DFT results

Task: estimate the DFT (PBEsol) result for LiCdP [P63mc] (remark: without LO-TO splitting).
Answer: highest zone-center phonon frequency 326 cm⁻¹

Task: estimate the CAM-B3LYP result for ordered CsPbICl1.5Br0.5 [Amm2] ([100]–[001] shear strain: +3.6%) (remark: without LO-TO splitting).
Answer: highest zone-center phonon frequency 214 cm⁻¹

Q: What does PET-OMAD-S (machine-learned potential) give for CaGa2Si2 [P63/mmc] (remark: without LO-TO splitting)?
A: The highest zone-center phonon frequency is 320 cm⁻¹.

Task: estimate the r2SCAN+rVV10 result for VWSe2Te2 [P3m1] (remark: without LO-TO splitting).
Answer: highest zone-center phonon frequency 335 cm⁻¹

Q: What does MACE-MPA-0 (machine-learned potential) give for CaZnO2 [P4/mmm] (remark: without LO-TO splitting)?
A: The highest zone-center phonon frequency is 541 cm⁻¹.

Task: estimate the PET-OMat-S (machine-learned potential) result for Pb2HgSnTe4 [P4mm] (remark: without LO-TO splitting).
Answer: highest zone-center phonon frequency 112 cm⁻¹

In the lab, unstrained YInO3 (P63cm) shows a highest zone-centre phonon of 611 cm⁻¹ (powder, 295 K, Raman).
Task: estimate the DFT (r2SCAN) result for orthorhombic yttrium indium oxide (biaxial ε∥ = -1.5%, (001) plane) (remark: without LO-TO splitting).
Answer: highest zone-center phonon frequency 642 cm⁻¹

Q: What does DFT (PBEsol) give for BeCu2Br4 [I-42m] (remark: without LO-TO splitting)?
A: The highest zone-center phonon frequency is 478 cm⁻¹.

Q: What does PET-OMAD-S (machine-learned potential) give for MgZrPtAg [F-43m] (remark: without LO-TO splitting)?
A: The highest zone-center phonon frequency is 258 cm⁻¹.

Task: estimate the DFT (PBEsol) result for PdNi2Ga [P4/mmm] (-1.6% biaxial strain in the (110) plane) (remark: without LO-TO splitting).
Answer: highest zone-center phonon frequency 279 cm⁻¹

In experiments on CO2 (alpha-CO2 (cubic), Pa-3), the highest zone-centre phonon is 2344 cm⁻¹ (film, 65 K, infrared transmission spectroscopy).
Task: estimate the PET-OMAD-S+D3(BJ) (machine-learned potential) result for carbon dioxide phase I (remark: without LO-TO splitting).
Answer: highest zone-center phonon frequency 2372 cm⁻¹

Q: What does PET-OMAD-S (machine-learned potential) give for FeB [P-6m2] (+2.25% biaxial strain in the (11-20) plane) (remark: without LO-TO splitting)?
A: The highest zone-center phonon frequency is 634 cm⁻¹.

Task: estimate the DFT (r2SCAN) result for FrScO2 [I-42d] (remark: without LO-TO splitting).
Answer: highest zone-center phonon frequency 764 cm⁻¹

Task: estimate the DFT (PBEsol) result for MgCd5S6 [R3] (in the MgCd5Se6 lattice) (remark: without LO-TO splitting).
Answer: highest zone-center phonon frequency 250 cm⁻¹

Q: What does DFT (r2SCAN) give for Li2Al2SSe3 [C2] (remark: without LO-TO splitting)?
A: The highest zone-center phonon frequency is 416 cm⁻¹.

Task: estimate the DFT (PBEsol) result for Ca3SbBr3 [Pm-3m] (remark: without LO-TO splitting).
Answer: highest zone-center phonon frequency 225 cm⁻¹